Simulation summary

We ran GGA-PBEsol on the (001) surface of SrLaAlGeO6 [P4mm] (remark: may be polar) and found that its surface energy is 1.40 J/m².

When monoclinic La4Ga2O9 [P2_1/c, no. 14] is calculated with HSE, the computed band gap is 5.37 eV.

When rhombohedral Ga2TeSe [R3m, no. 160] is calculated with HSE, the computed least direct gap is 1.24 eV and the computed band gap with spin-orbit coupling is 1.15 eV. When GaTe0.5Se0.5 (alloy, monoclinic, C2/m) is measured, the band gap is 1.8 eV (nanostructure, photoluminescence).

We ran the study of adsorption in HSE06+D4 (starting from r²SCAN's structures) on the tetragonal Cu4AgAu3(1 0 1) surface [I4/mmm, no. 139] (remark: on one of two sides that nearly tie) and found that its adsorption energy of OH by HSE06+D4 is 0.16 eV and its adsorption energy of O less that of OH by HSE06+D4 is 1.44 eV.

When tetragonal Rb5SnF4 [I-4, no. 82] is calculated with r²SCAN, the magnetic moment is 0.00 μB per atom.

We ran r²SCAN on trigonal AlGeP [P3m1, no. 156] and found that its formation energy is -0.43 eV per atom.

We ran r²SCAN on tetragonal ScZr2VN4 [I4/mmm, no. 139] and found that its bulk modulus is 243 GPa.

We ran HSE on monoclinic Al3BN4 [Cm, no. 8] and found that its computed band gap is 5.29 eV.